TiMoN₂ in P6̄, (0001) plane strained biaxially by +1.6% by r2SCAN → volume 11 Å3/atom
TiSiC2 in P63mc, -0.8% biaxial strain in the (11-20) plane by PBE → perpendicular strain ε_⊥ along the (112̄0) normal 0.516 %
rock-salt zinc telluride in Fm3̄m by LDA → volume 23 Å3/atom [measured: ZnTe (F-43m): volume = 28.22 Å³/atom (diffraction)]
ordered ScTa₀.₅Nb₀.₅O₄ in P2, +1.2% strain applied along the [100] axis by MACE-MPA-0 (machine-learned potential) → E_strain 0.826 meV per atom, σ (uniaxial, tension positive) 1.858 GPa